Computed values

With PBEsol, we obtain for orthorhombic Al4Cu2Ir [Cmmm] a bulk elastic modulus of 147 GPa.

With PET-MAD-S 1.6 (machine-learned potential), we obtain for rhombohedral ZnLiSH [R-3m] a bulk elastic modulus of 42 GPa.

Calculations on tetragonal Al3AgP2Te2 [P-4m2] with PET-MAD-S 1.6 (machine-learned potential) yield a bulk elastic modulus of 60 GPa.

With MACE-MPA-0+D3(BJ) (machine-learned potential), we obtain for BaSrTeBr2 [P2/m] a bulk elastic modulus of 16 GPa.

Calculations on chalcopyrite InLiS2 with PET-OMAD-S (machine-learned potential) yield a bulk elastic modulus of 38 GPa.

Calculations on monoclinic B4N3P [Cm] with PBEsol yield a bulk elastic modulus of 290 GPa.

Calculations on GaP with AFQMC yield a bulk elastic modulus of 91 GPa. In the lab, it shows a bulk modulus of 87.5 GPa (zinc blende, single crystal, single-crystal XRD in diamond anvil cell).

Calculations on orthorhombic ordered Mg0.5Zn0.5Se [Pna21] with revPBE0 yield a bulk elastic modulus of 53 GPa.

Calculations on orthorhombic ordered Sr0.25Ca0.75S [Cmmm] with PBEsol yield a bulk elastic modulus of 59 GPa.

With PET-OMat-S (machine-learned potential), we obtain for tetragonal Ti2Zr3Al [P4/mmm] a bulk elastic modulus of 91 GPa.

With HSE06, we obtain for rhombohedral ordered Ta0.2Nb0.8 [R-3m] a bulk elastic modulus of 185 GPa.

With AM05, we obtain for cubic GaNiP [F-43m] a bulk elastic modulus of 139 GPa.

Calculations on trigonal ZnSrSbH [P3m1] with MACE-MPA-0 (machine-learned potential) yield a bulk elastic modulus of 45 GPa.

Calculations on cubic TaZrK2O6 [Fm-3m] with SevenNet-l3i5 (machine-learned potential) yield a bulk elastic modulus of 158 GPa.

With PET-OMat-S (machine-learned potential), we obtain for cubic GaAlMn6N2 [Fm-3m] a bulk elastic modulus of 173 GPa.

With rVV10, we obtain for monoclinic Zr2HfS2Se2Te2 [Cm] a bulk elastic modulus of 30 GPa.